First-principles data

ordered Cd0.5Hg0.5Cl2 [C2/m, #12] by r²SCAN+D3(BJ) => calculated smallest direct gap 3.014 eV
ordered GaP0.5As0.5 [P3m1, #156] by DFT (PBEsol) => calculated smallest direct gap 0.823 eV; vs measured: GaP0.5As0.5 (alloy, F-43m): smallest direct gap 2.04 eV (polycrystal, 1e+17 carriers per cm³, 300 K, electroreflectance)
wurtzite InSb [P63mc, #186], (11-20)-oriented surface, 4.7 Å thick layer by DFT (PBE) => calculated smallest direct gap 1.398 eV; vs measured: bulk InSb (cubic, F-43m): band gap 0.18 eV (300 K)
ordered Mg0.5Zn0.5O [Cm, #8] by DFT-LDA => calculated smallest direct gap 1.785 eV; vs measured: Mg0.5Zn0.5O (alloy, P63mc): band gap 4.5 eV (film)
ordered Al0.5In0.5N [P4/mmm, #123] by RPBE => calculated smallest direct gap 2.481 eV; vs measured: Al0.5In0.5N (alloy, wurtzite, P63mc): optical gap 2.56 eV (film, sputtered on sapphire, degenerate n-type 10^20-10^21 cm-3, Burstein-Moss shifted)
CaFCl [P63/mmc, #194], (11-20)-oriented surface, 5.9 Å thick layer by HSE06@PBE => calculated smallest direct gap 6.352 eV
InAl2P3 [Imm2] by DFT (PBEsol) => calculated smallest direct gap 1.555 eV
ordered In0.25Ga0.25Al0.5P [Cm, #8], (010)-oriented surface, 6.0 Å thick layer by HSE06@PBE => calculated smallest direct gap 1.271 eV
Rh2O3 [R-3c], (0001) surface, 9.3 Å film by DFT (PBEsol) => calculated smallest direct gap 0.399 eV; vs measured: bulk Rh2O3 (III, Pbca): band gap 1.2 eV
NaH [Fm-3m] by DFT (PBE) => calculated smallest direct gap 4.688 eV
GeSiO4 [C2/m], (100) surface, 13.1 Å film by HSE06@PBE => calculated smallest direct gap 2.276 eV
ordered Ga0.2Al0.8P [I-4, #82], (100)-oriented surface, 13.1 Å thick layer by PBEsol+D3(BJ) => calculated smallest direct gap 1.024 eV
ZrTiO4 [I-4m2] by HSEsol => calculated smallest direct gap 4.029 eV; vs measured: ZrTiO4 (alloy, Pbcn): band gap 3.65 eV (diffuse reflectance at room temperature)
CaHfO2F2 [R3m, #160] by HSE06@PBE => calculated smallest direct gap 6.554 eV
CdHg2Se3 [P3m1, #156] by HSE06 hybrid DFT => calculated smallest direct gap 0.319 eV
LaLuO3 [Pnma, #62], (001)-oriented surface, 8.7 Å thick layer by PBE+D3(BJ) => calculated smallest direct gap 3.336 eV; vs measured: bulk LaLuO3 (perovskite, Pnma): optical gap 5.6 eV
vacancy-ordered double perovskite Cs2ZrI6 by HSE06@PBE => calculated smallest direct gap 3.031 eV
hexagonal perovskite CsMgCl3, (11-20)-oriented surface, 7.5 Å thick layer by HSE06@PBE => calculated smallest direct gap 6.017 eV; vs measured: bulk CsMgCl3 (P63/mmc): band gap 8.5 eV
vacancy-ordered double perovskite Rb2PdCl6, (111)-oriented surface, 22.8 Å thick layer by DFT (PBEsol) => calculated smallest direct gap 1.263 eV
GeC [P63/mmc, #194], 2D sheet, 4L by rev-vdW-DF2 => calculated smallest direct gap 0.648 eV
BN [P-6m2, #187], 2D sheet, 1 ML by AM05 => calculated smallest direct gap 4.513 eV; vs measured: BN (hexagonal layered, P63/mmc): smallest direct gap 6.36 eV (film, 300 K, photocurrent excitation spectroscopy)
orthorhombic CaTiO3 [Pnma, #62], (001)-oriented surface, 10.7 Å thick layer by HSE06 hybrid DFT => calculated smallest direct gap 4.312 eV; vs measured: bulk CaTiO3 (orthorhombic perovskite, Pnma): smallest direct gap 3.5 eV (Gamma-Gamma, approximate)
diamond (C), (110)-oriented surface, 7.5 Å thick hydrogen-passivated film by DFT (PBEsol) => calculated smallest direct gap 2.177 eV; vs measured: bulk C (diamond, Fd-3m): smallest direct gap 7.3 eV (298 K)
Ca2NH [P-3m1], (10-10) surface, 9.0 Å film by vdW-DF-C09 => calculated smallest direct gap 1.542 eV
GeSi5 [I-4m2, #119] by WC => calculated smallest direct gap 0.479 eV
CdZnNBr [R3m], (11-20) surface, 3.5 Å film by SCAN => calculated smallest direct gap 0.517 eV
Cd3SeTe2 [Imm2] by HSE06@PBE => calculated smallest direct gap 1.161 eV
B3 AlP, (110)-oriented surface, 7.7 Å thick layer by HSE06 hybrid DFT => calculated smallest direct gap 2.552 eV; vs measured: bulk AlP (cubic, F-43m): smallest direct gap 3.6 eV (4.2 K, at Γ point)
half-Heusler TaFeSb by HSE06 hybrid DFT => calculated smallest direct gap 2.427 eV
PbSiAsSb [R3m, #160], 2D sheet, 1 ML by HSE06@PBE => calculated smallest direct gap 1.544 eV
TaNbO5 [Pmn21, #31], (100)-oriented surface, 3.9 Å thick layer by PBE+rVV10L => calculated smallest direct gap 2.794 eV
TiSiC2 [P3m1], (11-20) surface, 4.9 Å film by DFT (PBE) => calculated smallest direct gap 0.499 eV